{"formula": "AgCu2I4", "sg": "I-4", "xc": "PBEsol", "density of states within about 0.4 eV of the Fermi level [states/eV per atom]": 0.692}
{"formula": "SrMgPdAg(11-20) surface", "sg": "R3m", "case": "d_slab = 9.2 Å", "xc": "PBEsol", "work function [eV]": 3.5}
{"formula": "germanium carbide", "sg": "P6_3/mmc", "xc": "HSE06", "theoretical widest gap near the Fermi level [eV]": 1.056, "theoretical gap between filled and empty levels [eV]": 1.056}
{"formula": "Pt4AuZn3", "sg": "Fmmm", "xc": "r2SCAN", "density of states within about 0.4 eV of the Fermi level [states/eV per atom]": 0.306}
{"formula": "CuAl6", "sg": "I4/mmm", "xc": "LDA", "density of states within about 0.4 eV of the Fermi level [states/eV per atom]": 0.343}
{"formula": "Cs2IBr3", "sg": "Cm", "xc": "PBEsol", "bulk modulus [GPa]": 9}
{"formula": "Y5Ga2Sn", "sg": "Fmmm", "case": "Cd substituting for Sn, 1 in 4", "xc": "PBEsol", "remark": "doubtful: it relaxed to a cell whose proportions differ from the given one's by over 8%", "substitution energy [eV]": 1.7}
{"formula": "gallium monoxide(010) surface", "sg": "Immm", "case": "d_slab = 9.9 Å", "xc": "r2SCAN+rVV10", "surface energy [J/m2]": 0.8}
{"formula": "ZrTi2Pt2NiGe3", "sg": "Cm", "xc": "TM", "remark": "doubtful: it includes the strain energy of another functional's geometry", "energy of formation [eV/atom]": -0.8}
{"formula": "Hg3CdSeSTe2", "sg": "Pm", "xc": "PBEsol+D3", "remark": "doubtful: it includes the strain energy of another functional's geometry", "energy of mixing from Hg3CdSe2Te2 and Hg3CdS2Te2 in the R3m structure [meV/atom]": -0.453}
{"formula": "YSc2PtGa3Ge2", "sg": "Amm2", "xc": "MS-B86bl", "density of states within about 0.2 eV of the Fermi level [states/eV per atom]": 0.438}
{"formula": "Hf2ZrSe4Te2", "sg": "Cm", "xc": "PET-OMAD-S (machine-learned potential)", "remark": "doubtful: it includes the strain energy of another functional's geometry", "energy of formation [eV/atom]": -1.2}
{"formula": "GeBi4Te7", "sg": "P-3m1", "case": "point defect Rh_Bi (site 2 of 2), 1/16 substitution", "xc": "HSE06", "theoretical widest gap near the Fermi level [eV]": 0.946, "theoretical gap between filled and empty levels [eV]": 0.946, "measured": "undoped GeBi4Te7 (P-3m1): band gap = 0.21 eV (powder, temperature dependence of resistivity in the intrinsic region)"}
{"formula": "RhSn2", "sg": "Fm-3m", "case": "point defect Sb_Sn, 1/16 substitution", "xc": "HSE06", "substitution energy [eV]": 0.0}
{"formula": "Co2Pd5AuNi6", "sg": "C2", "xc": "PBEsol", "net moment [μB/atom]": 0.7}
{"formula": "ZrBr2I2", "sg": "P-1", "case": "point defect Vac_Br×, relative to the pure elements, supercell of 30 atoms", "xc": "vdW-DF2", "remark": "doubtful: it includes the strain energy of another functional's geometry", "defect formation energy [eV]": 2.8}
{"formula": "BaCF(010) surface", "sg": "C2/m", "case": "d_slab = 6.5 Å", "xc": "HISS", "electron affinity [eV]": 0.7}
{"formula": "HfZr5O6", "sg": "P-62m", "xc": "optB86b-vdW", "remark": "doubtful: it includes the strain energy of another functional's geometry", "energy of mixing from ZrO and HfO in the P-62m structure [meV/atom]": -3.887}
{"formula": "NbAu4", "sg": "R-3m", "xc": "MACE-MPA-0 (machine-learned potential)", "volume [Å³/atom]": 18}
{"formula": "VCrIrSi(110) surface", "sg": "F-43m", "case": "d_slab = 8.2 Å", "xc": "PBEsol", "surface energy [J/m2]": 2.5}
{"formula": "Ti6Al2N", "sg": "Fm-3m", "case": "point defect Vac_Ti×, relative to the pure elements, supercell of 36 atoms", "xc": "r2SCAN", "defect formation energy [eV]": 2.5}
{"formula": "SnSi8C", "sg": "P1", "case": "neutral Sn interstitial, 30-atom cell, from the pure elements", "xc": "r2SCAN", "defect formation energy [eV]": 2.4}
{"formula": "TiMnPtAl", "sg": "F-43m", "case": "point defect Ir_Pt, 1/8 substitution", "xc": "r2SCAN", "lattice constant a [Å]": 6.038, "mean distance from the doped site to its 8 nearest neighbours [Å]": 2.571, "change in volume per atom [%]": 1.197}
{"formula": "TaNb7AsP7", "sg": "P2", "xc": "r2SCAN+SOC", "density of states within about 0.4 eV of the Fermi level [states/eV per atom]": 0.224}